DFT results

compound, space group, case, observed, method, remark, volume [Å³/atom]
Al3Ni, Pmmm, (001) in-plane biaxial strain of +1.6%, -, PET-OMAD-S (machine-learned potential), -, 14.0
Ti5ScN6, C2/m, 8 GPa, -, DFT (PBEsol), -, 9.3
CTe2, Cmce, -, -, HSE06+D3(BJ), -, 30.4
LuLaO3, R-3c, -, -, DFT (PBEsol), -, 14.5
SnLuO, P4/nmm, -, -, r2SCAN meta-GGA, -, 19.2
HfTi4C5, R-3m, -, -, GFN1-xTB (tight binding), -, 10.2
K5AuBi2, R-3m, -, -, DFT (PBEsol), -, 37.7
ZrHf3O8, P-4m2, (001) in-plane biaxial strain of -3%, -, DFT (PBEsol), -, 10.4
Al3Ni2, I4/mmm, -, -, r2SCAN meta-GGA, -, 12.4
CuAl2-type Mo2B, -, -, volume = 12.15 Å³/atom (diffraction), MACE-MPA-0 (machine-learned potential), -, 12.0
Al4SiC4, P63mc, -3% biaxial strain in the (0001) plane, "unstrained Al4SiC4 (P63mc): volume = 11.20 Å³/atom (298 K, diffraction)", DFT (PBEsol), -, 10.7
Tl2NbBr6, C2/m, -, -, DFT (PBEsol), -, 30.0
Nb2O5, P-1, -, Nb2O5 (C2/c): volume = 11.91 Å³/atom (diffraction), HSE06+D3, doubtful: a label or description may not fit the structure that was computed, 13.2
In5AlN4P2, P3m1, -1% uniaxial strain along [11-20], -, DFT (PBEsol), -, 17.4
AlAuCu2, P4/mmm, -, -, SOGGA, -, 13.4
CsInI3, R-3, +1.5% biaxial strain in the (0001) plane, -, DFT (PBEsol), -, 44.1
LiSrTeF, P4/nmm, -, -, HSE06 hybrid DFT, -, 22.1
NbTa2N3, P-6, -, -, DFT (PBEsol), -, 11.2
wurtzite GaP, P6_3mc, -, GaP (F-43m): volume = 20.24 Å³/atom (diffraction), PBEsol+D3, -, 20.3
cotunnite HfO2, Pnma, (001) in-plane biaxial strain of -3%, unstrained HfO2 (P21/c): volume = 11.53 Å³/atom (diffraction), SevenNet-0 (machine-learned potential), -, 9.7
Zr2AlB, R-3m, -, -, r2SCAN meta-GGA, -, 18.3
Fe5Nb4Ge, P4/mmm, -, -, r2SCAN meta-GGA, -, 14.4
Re2Nb2S7Te, Pm, uniaxial strain ∥ [010]: +1.5%, -, rVV10, -, 20.1
beta-MoB, Cmcm, -, MoB (I41/amd): volume = 10.23 Å³/atom (diffraction), HSE06 hybrid DFT, -, 10.1
Ti5C6, Cmmm, -, -, DFT (PBEsol), -, 9.6
Cr, Im-3m, (001) in-plane biaxial strain of -0.5%, unstrained Cr (Im-3m): volume = 11.99 Å³/atom (diffraction), MEAM (force field), -, 11.9
C10H10Br4N2Zn, P2_1/c, -, -, r2SCAN+D3(BJ)-ATM, -, 13.6
MoNb4Ge3, I4/mcm, -, -, DFT (PBEsol), -, 16.0
HgCd2PbSe4, C2, -, -, PET-OMat-S (machine-learned potential), -, 32.7
Ti4MoWNi2, P4/mmm, -, -, DFT (PBEsol), -, 14.3
In4Au5AgSb4, P-1, -, -, r2SCAN meta-GGA, -, 24.1
PdMn2Hf3, P4/mmm, (110) in-plane biaxial strain of +1%, -, r2SCAN meta-GGA, -, 16.5